Computed values

crystal & space group & case & functional & remark & result & experimental value \\
\hline
monoclinic ordered W$_{0.4}$Mo$_{0.6}$ & C2/m & - & EAM (force field) & - & volume per atom 15.8 Å³/atom & - \\
tetragonal PdNiGe & P4/nmm & - & GGA-PBEsol & - & volume per atom 13.3 Å³/atom & - \\
orthorhombic Mo$_2$Pt$_3$Pd & Pmm2 & under biaxial strain of +1% in the (001) plane & GGA-PBEsol & - & theoretical bandgap energy 0.00 eV & - \\
ZrMoPBr & Pmm2 & - & r2SCAN meta-GGA & doubtful: it includes the strain energy of another functional's geometry & E$_f$ -0.66 eV atom⁻¹ & - \\
trigonal InGa$_2$SbAs$_2$ & P3m1 & - & r2SCAN meta-GGA & - & minimum optical phonon frequency ω$_{min}$ at the Γ point (imaginary modes negative) 41.78 1/cm & - \\
triclinic GeSnSi$_4$N$_8$ & P1 & +2.4% uniaxial strain parallel to [100] & GGA-PBEsol & - & volume per atom 10.9 Å³/atom & - \\
orthorhombic TiRuO$_4$ & Cmmm & under biaxial strain of -3% in the (100) plane & GGA-PBE & - & net spin moment 0.19 μB per atom & - \\
trigonal Mn$_2$AsCl & P3m1 & - & GGA-PBEsol & not the ground state & theoretical bandgap energy 0.00 eV & - \\
monoclinic CdMg$_5$Te$_6$ & C2 & +2% uniaxial strain parallel to [010] & DFT-LDA & - & conduction-band effective mass 0.39 mₑ & - \\
PtFe & P4/mmm & - & EAM (force field) & doubtful: it relaxed to a cell whose proportions differ from the given one's by over 8% & volume per atom 12.7 Å³/atom & - \\
orthorhombic Li$_2$CoCl$_4$ & Cmmm & under uniaxial strain of +1.5% in the [010] direction, other dimensions fixed & r2SCANh & - & largest single-site spin moment (m$_{max}$) 2.650 Bohr magnetons & unstrained Li2CoCl4 (Cmmm): ordered moment 2.1 μB (for Co, 1.5 K, zero-field neutron powder diffraction) \\
3C-SiC & - & -2.4% uniaxial strain parallel to [001] & MACE-MPA-0 (machine-learned potential) & - & strain energy E$_s$ 4.638 meV per atom; uniaxial stress (tension positive) -5.792 GPa & - \\